Simulation summary

MACE-MPA-0 (machine-learned potential) predicts that 24R-silicon carbide ((0001) in-plane biaxial strain of -2.4%) has an E(ε) − E(0) of 22.39 meV/atom and a mean in-plane normal stress in the tension-positive convention of -14.73 GPa.

PET-OMat-S (machine-learned potential) gives orthorhombic magnesium silicon nitride (remark: without LO-TO splitting) a maximum zone-center phonon frequency (no LO-TO splitting) of 933 1/cm. When MgSiN2 (Pna21) is measured, the highest zone-centre phonon is 1026 cm⁻¹ (wurtzite-derived orthorhombic, powder, Raman).

r2SCAN+D4 predicts that Bi₂Sb₂Se₃Te₃ in Cm, #8 has a computed minimum vertical band gap of 0.391 eV.

PBE predicts that Sm3Fe2GeSi2 in Cmcm has a unit cell dimension a of 4.143 angstrom, a unit-cell parameter b of 10.91 angstrom and a c of 14.03 angstrom.

PET-MAD-S 1.6 (machine-learned potential) predicts that ScAg4 in I4/m has an average volume per atom of 18 Å^3/atom. Measurements on ScAg4 (I4/m) find a volume of 17.58 Å³/atom (diffraction).

PBEsol predicts that Hf2V in P-3m1 has an average volume per atom of 19 Å^3/atom.

r2SCAN predicts that cubic lanthanum titanium trioxide ((001) in-plane biaxial strain of -2.4%) (remark: doubtful) has an E(ε) − E(0) of 16.44 meV/atom.

PBE+D3(BJ) gives AlB₂P₃ in P6̄m2, #187 (remark: doubtful) a c of 20.49 angstrom.

PBE gives rock-salt SnP in Fm-3m (remark: doubtful) a density of states within about 0.2 eV of the Fermi energy of 0.329 states/eV per atom.

HSE06@PBE predicts that SnSiS2F2 in Pmn21 has a computed Eg of 1.9 eV.

LAK predicts that Ga3PAs2 in P63mc (+1.6% biaxial strain in the (10-10) plane, other dimensions held) (remark: doubtful) has a me* of 0.14 mₑ.

r2SCAN predicts that WTaSi₂ in R3̄m, #166 has an average volume per atom of 16 Å^3/atom.

revPBE predicts that α-zirconium (ε_[0001] = +0.5%, uniaxial) has a density of states within about 0.2 eV of the Fermi energy of 1.027 states/eV per atom and an average Fermi velocity of 2.876 10⁵ m/s.

r2SCAN gives RuTaO4 in Cmmm a density of states within about 0.2 eV of the Fermi energy of 0.558 states/eV per atom.

PBE predicts that BeLiAs in P4/nmm, #129 has a unit cell dimension a of 3.747 angstrom, a c of 6.202 angstrom, a ρ of 3.466 g/cm³ and a mean nearest-neighbour distance of 2.444 angstrom. Experiment gives BeLiAs (P4/nmm) a = 3.749, c = 6.219 Å (ZrSiS type, single crystal, X-ray diffraction) and a density of 3.41 g/cm³ (ZrSiS type, single crystal).

PET-OMAD-S (machine-learned potential) predicts that beta-MoSi2 in P6222 (+1.2% biaxial strain in the (0001) plane) has an average volume per atom of 13 Å^3/atom. Experimentally, unstrained MoSi2 (I4/mmm) has a volume of 13.42 Å³/atom (diffraction).

PBEsol predicts that α-tantalum hemicarbide ((0001) in-plane biaxial strain of -2.4%) (remark: doubtful) has an average Fermi velocity of 3.574 10⁵ m/s.

PBE predicts that rock-salt RbBr in Fm-3m has an average volume per atom of 43 Å^3/atom. In the lab, it shows a volume of 40.65 Å³/atom (diffraction).

optB88-vdW predicts that Mo₂SSe₃ in P3m1, #156 has an average volume per atom of 21 Å^3/atom.

PBE predicts that In₅S₅Cl in P2₁/m, #11 ((001) in-plane biaxial strain of +0.75%) (remark: doubtful: the k-points may have missed a band edge, or a crossing of bands) has a me* of 0.47 mₑ.

MACE-MPA-0 (machine-learned potential) gives Ti2VMn2Zn3 in Amm2 a formation energy from the elements of -0.1 eV/atom.

PET-OMat-S+D3(BJ) (machine-learned potential) predicts that InY₂N₃ in Immm, #71 has a lowest zone-center optical phonon frequency (negative if imaginary) of 107.9 1/cm.

PET-OMat-S (machine-learned potential) gives ZrHfCo₄Si₄ in C2/m, #12 ((001) in-plane biaxial strain of -2.4%) an E(ε) − E(0) of 16.41 meV/atom and a mean in-plane normal stress in the tension-positive convention of -8.448 GPa.

Stillinger-Weber (force field) gives ZnHgSSe in R3m, #160 an elastic constant C44 of 25.63 GPa.

PBE gives InBPSb in P3m1 a ρ of 5.190 g/cm³, a mean nearest-neighbour distance of 2.218 angstrom, a unit cell dimension a of 3.926 angstrom, a c of 6.672 angstrom and an average distance from the B site to its 4 nearest neighbors of 2.290 angstrom.

r2SCAN predicts that V₂CuRb₂O₇ in Cc, #9 has a net magnetization of 0.0 μ_B/atom.

PBEsol predicts that AlTa in P4/mmm, #123 has an average volume per atom of 16 Å^3/atom.

PBEsol predicts that Ga4SbAs2P in P-42m (+3% biaxial strain in the (001) plane) has an E(ε) − E(0) of 12.79 meV/atom and a mean in-plane normal stress in the tension-positive convention of 2.811 GPa.

PBEsol+D3 gives spinel tin nitride in Fd3̄m, #227 a me* of 0.08 mₑ.

PBE+D3(BJ) gives ZnBeSeTe in Pmm2, #25 ((100) in-plane biaxial strain of +2.4%) an average volume per atom of 23 Å^3/atom.

PET-OMat-S (machine-learned potential) gives CoCu in Imma an average volume per atom of 11 Å^3/atom.

LDA predicts that vanadium monoxide (VO) in I4/mmm, #139 has an average volume per atom of 9 Å^3/atom. Experiment gives VO (Fm-3m) a volume of 8.74 Å³/atom (diffraction).